Calculated properties

Task: estimate the LAK result for zircon-type LuPO4.
Answer: polycrystalline shear modulus G 77.9 GPa, Young's modulus (isotropic average) 203 GPa, isotropic transverse contraction ratio 0.301, C11 322 GPa, C12 34.6 GPa and C13 110 GPa
As measured, LuPO4 (I41/amd) has a shear modulus of 73.3 GPa (Hill average of elastic constants measured by Brillouin scattering), a Young's modulus of 192.1 GPa (Hill average of elastic constants measured by Brillouin scattering), a Poisson's ratio of 0.31 (Hill average of elastic constants measured by Brillouin scattering), a C11 of 320 GPa (Brillouin scattering), a C12 of 36 GPa (Brillouin scattering) and a C13 of 115 GPa (Brillouin scattering).

Q: What does BEEF-vdW give for alpha-Na3PS4?
A: The heat of formation is -0.93 eV atom⁻¹.

Q: What does optB88-vdW give for spinel Cr2ZnS4?
A: The heat of formation is -0.87 eV atom⁻¹.

Task: estimate the HSEsol result for alpha-ThC2 in C2/c.
Answer: V/N 15.2 Å3/atom
In the lab, it shows a volume of 14.69 Å³/atom (diffraction).